{"formula": "Ga3AlAs4", "sg": "P-42m", "case": "Fe substituting for Ga (site 2 of 2), under -1.2% of biaxial strain in the (001) plane, 1 in 12", "xc": "DFT (r2SCAN)", "unit-cell edge length a [angstrom]": 5.612, "lattice parameter c [angstrom]": 5.721, "mean dopant-site bond length (CN = 4) [angstrom]": 2.425, "relative change in mean atomic volume [%]": 0.010}
{"formula": "anatase-type tin(IV) oxide", "xc": "DFT-PBEsol", "computed widest band gap in the vicinity of the Fermi level [eV]": 1.453, "computed electronic gap between occupied and empty levels [eV]": 1.453, "measured": "SnO2 (rutile, P42/mnm): band gap 3.8 eV (powder, UV-vis-NIR diffuse reflectance)"}